- CuCd2GaTe4 [I-42m]: HISS computed Eg (HISS) 1.68 eV, computed HISS minimum direct gap minus fundamental gap 0.00 eV
- SrZn2As2 [P-3m1]: HISS computed Eg (HISS) 1.44 eV, computed HISS minimum direct gap minus fundamental gap 0.00 eV
- CaSnO3 [Pnma]: HISS computed Eg (HISS) 5.19 eV, computed HISS minimum direct gap minus fundamental gap 0.02 eV [measured: band gap = 4.4 eV (powder, diffuse reflectance)]
- Li2BeSiS4 [I-4]: HISS computed Eg (HISS) 4.66 eV, computed HISS minimum direct gap minus fundamental gap 0.00 eV
- zinc-blende GeSi: HISS computed Eg (HISS) 1.34 eV, computed HISS minimum direct gap minus fundamental gap 1.75 eV [measured: Si0.5Ge0.5 (alloy, amorphous): optical gap = 1.43 eV (film, hydrogenated a-Si,Ge:H, about 50 at.% Ge, magnetron sputtered, Tauc plot)]
- Ca3Ga2N4 [C2/c]: HISS computed Eg (HISS) 3.91 eV, computed HISS minimum direct gap minus fundamental gap 0.00 eV
- InSnS3 [P-31m]: HISS computed Eg (HISS) 1.33 eV, computed HISS minimum direct gap minus fundamental gap 0.91 eV
- Cd4Se3S [R3m]: HISS computed Eg (HISS) 1.91 eV, computed HISS minimum direct gap minus fundamental gap 0.00 eV
- zinc-blende ZnTe: HISS computed Eg (HISS) 2.61 eV, computed HISS minimum direct gap minus fundamental gap 0.00 eV [measured: band gap = 2.26 eV]